formula, symmetry, case, method, remark, computed band gap [eV], measured
TaNiTi2, P4/mmm, -, HSE06, -, 0.00, -
wurtzite GaP, P63mc, -1.5% biaxial strain in the (10-10) plane, TASK, -, 2.02, "GaP (wurtzite, P63mc): band gap 2.13 eV (nanostructure, 4 K)"
SiGeC3, Cm, -, rev-vdW-DF2, -, 0.93, -
Cs2BaMnBr6, "P-3m1, trigonal", at the lattice parameters of Cs2SrMnBr6, PBEsol+DMFT, -, 4.26, -
Ba2CdO3, "P-3m1, trigonal", -, HSE06, -, 3.03, -
hexagonal close-packed titanium, -, "uniaxial ε_[0001] = +2%, ε⊥ = 0", HSE06, -, 0.00, "unstrained Ti (P63/mmc): band gap 0 eV (a metal, no gap)"
ordered AlP0.625Sb0.375, "Pm, monoclinic", "ε_biax = +2.25% in the (010) plane, all other strains zero", optB86b-vdW, -, 0.49, -
BaSnTe2, R-3m, -, WC, -, 1.22, -
ordered RhIn0.2Al0.8, "P4/mmm, tetragonal", -, PBEsol, -, 0.00, -
niobium(IV) sulfide (NbS2), "Cm, monoclinic", -, HSE06+D3(BJ), -, 0.00, "NbS2 (phase not stated): band gap 0 eV (a metal, no gap)"
Mg4Cd2TeSe5, "P1, triclinic", -, HSE06, -, 2.66, -
ordered In0.75Ga0.25P0.75As0.25, "Pm, monoclinic", -, WC, -, 0.29, -
Cu3PTe4, "P-43m, cubic", -, HISS, -, 0.00, -
Rb2CdZrO4, "I-4, tetragonal", -, optB88-vdW, -, 2.72, -
ordered Ta0.5Nb0.5CoGe, "P-4m2, tetragonal", -, HSE06, -, 1.71, -
ScKSe2, "R3m, rhombohedral", -, PBEsol, -, 1.44, -
AgRh2Si, "P4/mmm, tetragonal", -, HSE12s, -, 0.00, -
TaFeIrAl, "F-43m, cubic", -, HSE06, -, 0.00, -
Al3P2Sb, "P-4m2, tetragonal", -, MN15-L, -, 0.87, -
Ga6P2As3Sb, P-4m2, -, HSE06, -, 1.26, -
RbBiSeTe, R3m, -, HSE06, -, 1.70, -
PbSi5C2, "Amm2, orthorhombic", -, rSCAN, -, 0.00, -
AuAlSeS, P2, -, HSE06, -, 1.39, -
InGaP2, P3m1, -, HSE06, -, 1.42, InGaP2 (phase not stated): band gap 1.8 eV
Mg2CdZn3Te6, "P3m1, trigonal", "biaxial ε∥ = +2.4%, (0001) plane", GW (G0W0 from HSE06), -, 2.37, -
YAsO3, R3m, on the lattice of InAsO3, HSE06, -, 5.62, -
BaMgAg2In2, "P-3m1, trigonal", -, optB86b-vdW, -, 0.00, -
WIr2Ga, P4/mmm, on the lattice of TaIr2Ga, HSE06, -, 0.00, -
ordered Hf2Ge0.5Si0.5, "I422, tetragonal", -, HSE12, -, 0.00, -
MgFeGa, "I4mm, tetragonal", -, HISS, not the ground state; doubtful: it relaxed to a cell whose proportions differ from the given one's by over 8%, 0.00, -
Mg2AuIn, "P4/mmm, tetragonal", -, HISS+SOC, -, 0.00, -
CaLaPdAg, "Amm2, orthorhombic", -, HSEsol, -, 0.00, -